Simulation summary

Cu2MgSiTe4 (space group I-42m) was studied in r²SCAN+rVV10, where its V/N equals 27.4 A^3/atom. Within DFT (r2SCAN), Pd3Si3Zr (space group Cmcm) is found to have a V/N of 15.1 A^3/atom. Experiment gives it a volume of 14.91 Å³/atom (295 K, diffraction). Mo2Se6W (space group P-6m2) was studied in r²SCAN+rVV10, where its V/N equals 21.3 A^3/atom. Mg3O14P2Pb3Te (space group P321) was studied in DFT (r2SCAN), where its V/N equals 13.9 A^3/atom. Experimentally, Mg3O14P2Pb3Te (P321) has a volume of 13.88 Å³/atom (296 K, diffraction). AgInGeS4 (space group I-4) was studied in r²SCAN+rVV10, where its V/N equals 24.2 A^3/atom. Hf3N2O3 (space group Cmcm) was studied in DFT (r2SCAN), where its V/N equals 13.9 A^3/atom. Ag3Cu3P2S8 (space group P1) was studied in DFT (r2SCAN), where its V/N equals 19.2 A^3/atom. FeAsSe (space group P21/c) was studied in DFT (r2SCAN), where its V/N equals 15.7 A^3/atom. Within DFT (r2SCAN), Li4O5Te (space group P-1) is found to have a V/N of 9.1 A^3/atom. Measurements on it find a volume of 9.12 Å³/atom (diffraction). AgTeS (space group P1) was studied in r²SCAN+rVV10, where its V/N equals 24.1 A^3/atom. Within DFT (r2SCAN), AgScS2 (space group P-3m1) is found to have a V/N of 19.3 A^3/atom. Within r²SCAN+rVV10, BaS2Sr (space group R-3m) is found to have a V/N of 29.9 A^3/atom. Within r²SCAN+rVV10, platinum diselenide (PtSe2) (space group R-3m) is found to have a V/N of 22.6 A^3/atom. In the lab, PtSe2 (P-3m1) shows a volume of 20.18 Å³/atom (diffraction). Within DFT (r2SCAN), thorium titanate (ThTi2O6) (space group C2/c) is found to have a V/N of 12.2 A^3/atom. Experiment gives ThTi2O6 (C2/c) a volume of 12.07 Å³/atom (diffraction). Within DFT (r2SCAN), LiMgAlF6 (space group P321) is found to have a V/N of 10.0 A^3/atom. barium titanium germanate (Ba2TiGe2O8) (space group P4bm) was studied in DFT (r2SCAN), where its V/N equals 15.8 A^3/atom. Experimentally, Ba2TiGe2O8 (Cmm2) has a volume of 15.61 Å³/atom (diffraction). Cu2MgS4Si (space group I-42m) was studied in DFT (r2SCAN), where its V/N equals 18.6 A^3/atom. In the lab, Cu2MgS4Si (Pmn21) shows a volume of 18.83 Å³/atom (293 K, diffraction). Cd2SeTe (space group P-4m2) was studied in r²SCAN+rVV10, where its V/N equals 31.4 A^3/atom. AsFeHLiO5 (space group P-1) was studied in r²SCAN+U, where its V/N equals 10.4 A^3/atom. As measured, it has a volume of 10.33 Å³/atom (120 K, diffraction). Rb4K3Au3O2 (space group Immm) was studied in DFT (r2SCAN), where its V/N equals 33.2 A^3/atom. Cd2B2O5 (space group P-1) was studied in DFT (r2SCAN), where its V/N equals 11.7 A^3/atom. As measured, it has a volume of 11.68 Å³/atom (293 K, diffraction). CNbV2 (space group Cmcm) was studied in DFT (r2SCAN), where its V/N equals 11.8 A^3/atom. C3Si16U20 (space group P6/mmm) was studied in DFT (r2SCAN), where its V/N equals 20.0 A^3/atom. Within r²SCAN+rVV10, FeSe2V (space group P-4m2) is found to have a V/N of 20.7 A^3/atom. KSn2Br5 (space group I4/mcm) was studied in r²SCAN+rVV10, where its V/N equals 30.8 A^3/atom. NaO3RbTi (space group C2/c) was studied in DFT (r2SCAN), where its V/N equals 14.9 A^3/atom. CrO8Sc2Te (space group Cmmm) was studied in DFT (r2SCAN), where its V/N equals 11.3 A^3/atom. Within r²SCAN+rVV10, BeCd3Te4 (space group P-43m) is found to have a V/N of 31.2 A^3/atom. Within DFT (r2SCAN), double perovskite La2NaO6Os is found to have a V/N of 13.5 A^3/atom. When it is measured, the volume is 13.38 Å³/atom (294 K, diffraction). Within DFT (r2SCAN), Cu3FeS4 (space group I-42m) is found to have a V/N of 17.6 A^3/atom. 1T-SSeSn was studied in r²SCAN+rVV10, where its V/N equals 24.7 A^3/atom. F8RhSr2 (space group C2/m) was studied in DFT (r2SCAN), where its V/N equals 15.4 A^3/atom.